First-principles data

1. triclinic C14H16N2S6 in P-1, P = 4 GPa: r²SCAN+D3(BJ) (remark: doubtful) calculated minimum direct band gap 1.239 eV
2. triclinic ordered Rb0.5K0.5HSO3 in P1, uniaxial strain ε = +3% along [001]: ωB97X calculated minimum direct band gap 11.58 eV
3. CsLaS2 in R-3m, +1.6% biaxial strain in the (11-20) plane: HSE06@PBE calculated minimum direct band gap 3.606 eV
4. orthorhombic selenium dioxide (SeO2) in Pmc21, biaxial ε∥ = -1%, (010) plane: DSH calculated minimum direct band gap 6.865 eV, median optical transition energy E_med 10.18 eV
5. Mg2SiS4 in P-3m1: r²SCAN+D3(BJ) calculated minimum direct band gap 2.828 eV
6. trigonal PtPdMnO6 in P-31c, opposite spins on successive (0001) layers: revPBE0 calculated minimum direct band gap 3.742 eV, maximum atom-resolved spin moment 3.080 Bohr magnetons
7. triclinic ordered Mg1.5Zn0.5GaPN4 in P1: r²SCANh calculated minimum direct band gap 3.797 eV
8. monoclinic C10H4F3NO2S in P21/c, P = 8 GPa: DD-r²SCANH calculated minimum direct band gap 4.721 eV
9. La2SiO5 in C2/c, +3% biaxial strain in the (001) plane, other dimensions held: HSE06 hybrid DFT calculated minimum direct band gap 5.490 eV
10. B2 magnesium oxide, P = 16 GPa: WC calculated minimum direct band gap 4.407 eV; vs expt.: MgO (Fm-3m) at ambient pressure: band gap 7.7 eV (approximate)
11. trigonal Sn2CaTe3 in P-3m1: HSE06 hybrid DFT calculated minimum direct band gap 0.951 eV, hole effective mass (harmonic mean over directions) 0.147 mₑ
12. tetragonal InCs2F5 in P4/mmm, biaxial ε∥ = -0.75%, (001) plane: HSE06 hybrid DFT calculated minimum direct band gap 7.048 eV
13. tetragonal ordered HfGe0.5Si0.5O4 in P-4m2, (001) biaxial strain, ε∥ = +1.5%, ε⊥ = 0: DFT-LDA calculated minimum direct band gap 2.736 eV
14. orthorhombic ordered Ba0.5Ca0.5TiO3 in Pmm2, biaxial ε∥ = +2.4%, (100) plane: GW (G0W0@r²SCAN) calculated minimum direct band gap 4.725 eV
15. ordered NaBr0.5I0.5, freestanding sheet, at the lattice parameters of Ag2BrI: HSEsol calculated minimum direct band gap 4.373 eV
16. triclinic C4H12I4N2 in P-1, P = 3 GPa: GW (G0W0@r²SCAN) calculated minimum direct band gap 3.567 eV
17. monoclinic ScYO4 in Cm, biaxial ε∥ = +0.5%, (001) plane: DD-r²SCANH calculated minimum direct band gap 6.343 eV
18. monoclinic zinc pyrophosphate (Zn2P2O7) in P21/c: optB88-vdW calculated minimum direct band gap 4.588 eV
19. triclinic C2H7N3O2 in P-1, biaxial ε∥ = -2.4%, (010) plane: B3LYP calculated minimum direct band gap 5.457 eV
20. trigonal Pb2BaTe3 in P-3m1, biaxial ε∥ = -0.5%, (0001) plane: rMS-RPBEl calculated minimum direct band gap 1.399 eV
21. ScPb2TaO6 in P4/mbm, -3% uniaxial strain along [100]: HSE06 hybrid DFT calculated minimum direct band gap 2.878 eV, strain energy Es 9.159 meV/atom, σ (uniaxial, tension positive) -7.132 GPa
22. rhombohedral PdSrSb2O6 in R3: DD-PBE0 calculated minimum direct band gap 1.574 eV
23. triclinic CH3F2NOS in P-1, P = 2 GPa: HSE06+D3(BJ) calculated minimum direct band gap 6.937 eV
24. rhombohedral cadmium telluride (CdTe) in R-3m: M06-SX calculated minimum direct band gap 1.478 eV, hole effective mass (harmonic mean over directions) 0.332 mₑ; vs expt.: CdTe (F-43m): hole mass 0.72 mₑ (of the heavy hole); CdTe (zinc blende, F-43m): band gap 1.5 eV
25. tetragonal TaHfAlO6 in P42nm: TM calculated minimum direct band gap 2.877 eV
26. monoclinic ordered ZrPtSn0.25Ge0.25Si0.5 in Pm, +2.4% strain along [001], no Poisson relaxation: PBE0-1/3 calculated minimum direct band gap 2.467 eV
27. trigonal GaSF in P3m1, P = 2 GPa: GW (G0W0@r²SCAN) calculated minimum direct band gap 5.514 eV
28. Cd5HgO6 in C2/m: HSE06 hybrid DFT (remark: doubtful) calculated minimum direct band gap 0.307 eV
29. trigonal AgScO2 in P3m1: DFT-LDA calculated minimum direct band gap 1.732 eV
30. rhombohedral C5N4 in R3c: DD-RSH-CAM calculated minimum direct band gap 9.732 eV
31. AgCd2AlSe4 in Cm, +1.5% uniaxial strain along [100]: DFT (PBEsol) calculated minimum direct band gap 0.163 eV
32. monoclinic Be3MgGe4P8 in C2, (001) biaxial strain, ε∥ = -2.25%, ε⊥ = 0: GLLB-SC calculated minimum direct band gap 1.549 eV